Compound	Symmetry	System	experiment	Theory	Remark	Result
Sn3Ge2CPb2	R3m	-	-	SCAN+rVV10	-	density of states within about 0.4 eV of the Fermi energy 0.240 states/eV per atom
BaAl2H2	P-3m1	-	-	PBEsol+D3(BJ)	-	ΔEf -0.4 eV atom⁻¹
spinel CdAl2O4	-	-	-	LDA	-	⟨ε∞⟩ 3.718; zero-frequency electronic refractive index (directional average) 1.928; double refraction (ne − no) 0.000
Rb2KInI4	P2/m	-	-	r2SCAN	-	softest optical mode frequency at q = 0 (negative if unstable) 22.83 cm⁻¹; ⟨ε∞⟩ 3.257; zero-frequency electronic refractive index (directional average) 1.805
IrRh3In4	Im-3m	-	-	PBEsol	-	ΔEf -0.3 eV atom⁻¹
Sr3Ag2Mg2P4	P-3m1	-	-	PET-OMAD-S (machine-learned potential)	-	atomic volume 23 Å³/atom
CaScAu2Pb2	P-3m1	-	-	HSE06	-	density of states within about 0.2 eV of the Fermi energy 0.463 states/eV per atom
CaHg	Cmcm	in the CaZn lattice	-	AM05	-	density of states within about 0.2 eV of the Fermi energy 0.756 states/eV per atom; average Fermi velocity 4.529 10⁵ m/s
Mg2GeO4	Cmc2_1	-	Mg2GeO4 (Pnma): transverse speed of sound = 4.22 km/s (polycrystal, 98.3% dense, 293 K, ultrasonic); Mg2GeO4 (olivine structure, Pnma): longitudinal speed of sound = 7.4 km/s (polycrystal, bulk density 4.028 g/cm3); Mg2GeO4 (spinel, Fd-3m): shear modulus = 110 GPa (single crystal, 298 K)	MACE-MPA-0+D3(BJ) (machine-learned potential)	-	G_Hill 76.52 GPa; E_VRH 197.8 GPa; Poisson's ratio (Voigt–Reuss–Hill average) 0.292; polycrystalline longitudinal sound velocity 7.495 km/s; S-wave velocity of the polycrystalline material 4.062 km/s; Debye temperature from elastic wave velocities 637.7 K
Ca2Rh3Zn	R-3m	-	-	HSE06	-	bulk modulus B 111 GPa
CaAg2As2	P-3m1	-	-	MACE-MPA-0 (machine-learned potential)	doubtful: it relaxed to a cell whose proportions differ from the given one's by over 8%	bulk modulus B 46 GPa
In4GaAl3Sb8	P-4m2	-	-	PBEsol	doubtful: the gap is so narrow that the bands may be inverted	electron effective mass m* 0.02 m₀
SiGe	P63mc	+1% biaxial strain in the (10-10) plane	-	r2SCAN	-	strain energy per atom 2.612 meV/atom; average in-plane normal stress (+ tensile, − compressive) 1.936 GPa
SrScS2Cl	C2/m	-	-	WC	doubtful: it includes the strain energy of another functional's geometry	ΔEf -2.0 eV atom⁻¹
C4N6	Cmce	external pressure of 4 GPa	-	HSE06+D3(BJ)	-	calculated band gap Eg 2.8 eV
AlTaO4	F-43m	-	-	PBEsol	without LO-TO splitting	highest optical phonon frequency at Γ 1048 cm⁻¹
AlZrSiN	P6_3mc	in the AlTiSiN lattice	-	HISS	doubtful: the average over energy may be far from the value at the Fermi level itself, and can even change the other way	density of states within about 0.2 eV of the Fermi energy 0.404 states/eV per atom
Zr2Pt2GaP	I-42d	-	-	PBEsol	doubtful	εs 21
BaSrCu2S2F2	P4mm	under +3.6% shear between [110] and [001]	-	HSE06	-	calculated smallest valence-to-conduction band gap at the same k-point 2.898 eV
WVSi4	P4/nmm	-	-	r2SCAN	-	basal-plane resistivity due to electron-phonon scattering at 300 K 14.36 μΩ-cm; phonon-limited resistivity along the c axis at 300 K 42.27 μΩ-cm; electron-phonon mass enhancement parameter λ 0.194; 300 K electron mean free path 12.89 nm
Ti4RuAlC2	P-6m2	-	-	HSE12s	-	density of states within about 0.2 eV of the Fermi energy 0.468 states/eV per atom
Ag2PbSeTe2	Cmc2_1	-	-	r²SCAN+D3(BJ)	doubtful: it includes the strain energy of another functional's geometry	ΔEf -0.1 eV atom⁻¹
SrLa2O4	Fd-3m	-	-	HSE06+BSE	-	index of refraction at 589 nm (excitons included) 1.957
Mg4TeS3	Cm	-	-	PBEsol	-	bulk modulus B 50 GPa
P4Se3	Pnma	-	-	rVV10	without LO-TO splitting	highest optical phonon frequency at Γ 455 cm⁻¹
Ti7Ge	Pm-3	-	-	BEEF-vdW	-	ΔEf -0.1 eV atom⁻¹
CsLiPtF6	P312	-	-	HSE06	-	softest optical mode frequency at q = 0 (negative if unstable) 43.62 cm⁻¹
Cd2OS	P3m1	external pressure of 1 GPa	-	r²SCANh	-	atomic volume 20 Å³/atom
Y2ScAl6	P6/mmm	-	-	TM	-	density of states within about 0.2 eV of the Fermi energy 0.358 states/eV per atom
In4NP2As	Cm	-	-	PBEsol	without LO-TO splitting	highest optical phonon frequency at Γ 490 cm⁻¹
Ba2Ga2TaNbO10	P-1	-	-	LDA	-	hole effective mass mh* harmonically averaged over directions 2.402 m₀
SnGe3Se4	Cm	-	-	rVV10	-	bulk modulus B 18 GPa